First-principles data

Formula	Space group	Case	expt.	Method	Result
Au5Pd	P4/mmm	-	-	PET-OMat-S (machine-learned potential)	volume 17.5 Å³/atom
Zr4N2O5	I4cm	(110) plane strained biaxially by +1%	-	rev-vdW-DF2	calculated band gap 2.33 eV
Pt8CuAg	P4/m	-	-	GGA-PBEsol	density of states within about 0.2 eV of the Fermi level 1.247 states/eV per atom
NaPtO6I	P312	-	-	GGA-PBEsol	elastic Debye temperature 323.9 K
Ga5Al3Te3Se5	P3m1	external pressure of 2 GPa	-	r2SCAN+D3(BJ)	calculated band gap 0.67 eV
NbAu2	P6/mmm	(11-20) plane strained biaxially by -3%	-	r²SCAN	calculated band gap 0.00 eV
BaCdH4F8	F222	-	-	GGA-PBEsol	electron effective mass 0.62 m_e
Cs2HgSe2	C2/m	(001) plane strained biaxially by +1.2%	unstrained Cs2HgSe2 (Pbam): volume = 39.83 Å³/atom (100 K, diffraction)	GGA-PBEsol	volume 42.7 Å³/atom